{"formula": "BaCuSn", "sg": "P-6m2", "case": "Ag incorporated on the Cu sublattice (Ag_Cu), 1/8 substitution", "xc": "r2SCAN", "average DOS within approximately ±0.4 eV of the Fermi level [states/eV per atom]": 0.672}
{"formula": "MnAu5Cu", "sg": "P4/mmm", "case": "neutral Cu-on-Au antisite (11-fold site), 28-atom cell", "xc": "HSE06", "average DOS within approximately ±0.4 eV of the Fermi level [states/eV per atom]": 0.199, "spin polarisation in the vicinity of the Fermi level [%]": -3.94, "total magnetization of the cell [Bohr magnetons]": 19.32, "largest local magnetic moment (spin contribution) [Bohr magnetons]": 4.581}
{"formula": "Al2Fe25", "sg": "I4/mmm", "case": "middle pair", "xc": "TM", "average DOS within approximately ±0.4 eV of the Fermi level [states/eV per atom]": 0.860, "spin polarisation in the vicinity of the Fermi level [%]": -26.29, "total magnetization of the cell [Bohr magnetons]": 60.75, "largest local magnetic moment (spin contribution) [Bohr magnetons]": 2.490}
{"formula": "MoW3Rh8", "sg": "Cm", "xc": "BEEF-vdW", "average DOS within approximately ±0.4 eV of the Fermi level [states/eV per atom]": 0.755}
{"formula": "LaCu2Sb2S2O4", "sg": "Fmmm", "case": "Mn incorporated on the Cu sublattice (Mn_Cu), 1/6 substitution", "xc": "r2SCAN+rVV10", "average DOS within approximately ±0.4 eV of the Fermi level [states/eV per atom]": 0.265, "spin polarisation in the vicinity of the Fermi level [%]": 41.04, "total magnetization of the cell [Bohr magnetons]": 3.066, "largest local magnetic moment (spin contribution) [Bohr magnetons]": 3.831}
{"formula": "Zr5SnGe2", "sg": "Fmmm", "xc": "HSE12s", "average DOS within approximately ±0.4 eV of the Fermi level [states/eV per atom]": 0.782}
{"formula": "Sr3Zn2Al7", "sg": "C2/m", "case": "neutral Sr-site vacancy (V_Sr) (16-fold site), 36 atoms/cell", "xc": "optPBE-vdW", "average DOS within approximately ±0.4 eV of the Fermi level [states/eV per atom]": 0.385}
{"formula": "LaZr2CrN4", "sg": "P21/m", "case": "P substituting for N (next to 1 Cr), 1 in 16", "xc": "vdW-DF-cx", "average DOS within approximately ±0.4 eV of the Fermi level [states/eV per atom]": 0.498, "spin polarisation in the vicinity of the Fermi level [%]": 1.96, "total magnetization of the cell [Bohr magnetons]": 2.07, "largest local magnetic moment (spin contribution) [Bohr magnetons]": 1.321}
{"formula": "Ti2Pt2Cu2InAl", "sg": "P-4m2", "xc": "r2SCAN+SOC", "average DOS within approximately ±0.4 eV of the Fermi level [states/eV per atom]": 0.410}
{"formula": "PtPd2Te6", "sg": "P-3m1", "case": "neutral O interstitial defect (O_i), 36 atoms/cell", "xc": "r2SCAN", "average DOS within approximately ±0.4 eV of the Fermi level [states/eV per atom]": 0.413}
{"formula": "Ti4C2SSe", "sg": "P-6m2", "case": "As incorporated on the S sublattice (As_S), 1/4 substitution", "xc": "LDA", "average DOS within approximately ±0.4 eV of the Fermi level [states/eV per atom]": 0.318}
{"formula": "HfCu4Zn", "sg": "F-43m", "case": "Ti incorporated on the Hf sublattice (Ti_Hf), 1/4 substitution", "xc": "BLYP", "average DOS within approximately ±0.4 eV of the Fermi level [states/eV per atom]": 0.372}
{"formula": "L10 VIr", "sg": "P4/mmm", "case": "Ga incorporated on the Ir sublattice (Ga_Ir), doped with 12.5% gallium", "xc": "HSE06", "average DOS within approximately ±0.4 eV of the Fermi level [states/eV per atom]": 0.632}
{"formula": "Ir29PtAl6", "sg": "Cmmm", "xc": "SG4", "average DOS within approximately ±0.4 eV of the Fermi level [states/eV per atom]": 0.869}
{"formula": "PtRh2S4", "sg": "I41/amd", "case": "neutral S-site vacancy (V_S), 28 atoms/cell", "xc": "OFR2", "average DOS within approximately ±0.4 eV of the Fermi level [states/eV per atom]": 0.562}
{"formula": "Sr2CaPt7Si2", "sg": "C2/m", "case": "neutral Si-site vacancy (V_Si), 36 atoms/cell", "xc": "PBEsol", "average DOS within approximately ±0.4 eV of the Fermi level [states/eV per atom]": 0.344}
{"formula": "Co2AuSn4", "sg": "R-3m", "case": "Cu incorporated on the Co sublattice (Cu_Co), 1/8 substitution", "xc": "PBEsol", "average DOS within approximately ±0.4 eV of the Fermi level [states/eV per atom]": 0.529}
{"formula": "SrMg8Ir4", "sg": "I4/mmm", "xc": "HLE17", "average DOS within approximately ±0.4 eV of the Fermi level [states/eV per atom]": 0.530}
{"formula": "rock-salt titanium(III) nitride", "xc": "LDA", "average DOS within approximately ±0.4 eV of the Fermi level [states/eV per atom]": 0.388}
{"formula": "Mo3SnS6Se2", "sg": "P3m1", "case": "neutral Mo vacancy (site 3 of 3), 36-atom cell", "xc": "r2SCAN+rVV10", "average DOS within approximately ±0.4 eV of the Fermi level [states/eV per atom]": 0.228}
{"formula": "Sc3RhGa2", "sg": "P4/mmm", "case": "neutral Sc-on-Ga antisite defect (Sc_Ga), 24 atoms/cell", "xc": "r2SCAN", "average DOS within approximately ±0.4 eV of the Fermi level [states/eV per atom]": 0.695}
{"formula": "delta-Pd2Al3", "sg": "P-3m1", "case": "Cu substituting for Al (11-fold site), 11.1% Cu", "xc": "PBEsol", "average DOS within approximately ±0.4 eV of the Fermi level [states/eV per atom]": 0.313}
{"formula": "NbSnS2Se2", "sg": "C2/m", "xc": "HSE06", "average DOS within approximately ±0.4 eV of the Fermi level [states/eV per atom]": 0.261}
{"formula": "Mn4C", "sg": "Pm-3m", "case": "neutral Mn-site vacancy (V_Mn) (14-fold site), 40 atoms/cell", "xc": "HSE03", "average DOS within approximately ±0.4 eV of the Fermi level [states/eV per atom]": 0.560, "spin polarisation in the vicinity of the Fermi level [%]": -55.65, "total magnetization of the cell [Bohr magnetons]": 115, "largest local magnetic moment (spin contribution) [Bohr magnetons]": 4.281}
{"formula": "ε-Fe2N-type tungsten hemicarbide", "case": "Na incorporated on the W sublattice (Na_W), 1/18 substitution", "xc": "N12", "average DOS within approximately ±0.4 eV of the Fermi level [states/eV per atom]": 0.471}
{"formula": "NbIrNiZn", "sg": "I-4m2", "case": "Co incorporated on the Ni sublattice (Co_Ni), 1/8 substitution", "xc": "r2SCAN", "remark": "doubtful: the average over energy may be far from the value at the Fermi level itself, and can even change the other way", "average DOS within approximately ±0.4 eV of the Fermi level [states/eV per atom]": 0.456}
{"formula": "CaAuAgIn", "sg": "F-43m", "xc": "HISS", "average DOS within approximately ±0.4 eV of the Fermi level [states/eV per atom]": 0.314}
{"formula": "Mn3Ru3ZnP4", "sg": "P-6m2", "case": "Se incorporated on the P sublattice (Se_P) (9-fold site), 1/12 substitution", "xc": "PBEsol", "average DOS within approximately ±0.4 eV of the Fermi level [states/eV per atom]": 0.662, "spin polarisation in the vicinity of the Fermi level [%]": -4.85, "total magnetization of the cell [Bohr magnetons]": 12.53, "largest local magnetic moment (spin contribution) [Bohr magnetons]": 1.493}
{"formula": "Ba4Zn3Ge", "sg": "Pmm2", "case": "neutral Zn-on-Ge antisite defect (Zn_Ge), 32 atoms/cell", "xc": "r2SCAN", "average DOS within approximately ±0.4 eV of the Fermi level [states/eV per atom]": 0.830}
{"formula": "A15 V3Sb", "case": "Si incorporated on the Sb sublattice (Si_Sb), 1/8 substitution", "xc": "HSE06", "average DOS within approximately ±0.4 eV of the Fermi level [states/eV per atom]": 0.440}
{"formula": "Ga2Al4N3As3", "sg": "P3m1", "case": "Te incorporated on the As sublattice (Te_As) (next to 1 Al and 3 Ga), 1/9 substitution", "xc": "HSE06", "average DOS within approximately ±0.4 eV of the Fermi level [states/eV per atom]": 0.090}
{"formula": "Mn5O8", "sg": "R-3m", "xc": "r2SCAN", "average DOS within approximately ±0.4 eV of the Fermi level [states/eV per atom]": 0.406, "spin polarisation in the vicinity of the Fermi level [%]": -20.31, "largest local magnetic moment (spin contribution) [Bohr magnetons]": 4.262, "observed": "Mn5O8 (C2/m): ordered moment = 2.4 μB (for Mn, 9 K, neutron powder diffraction)"}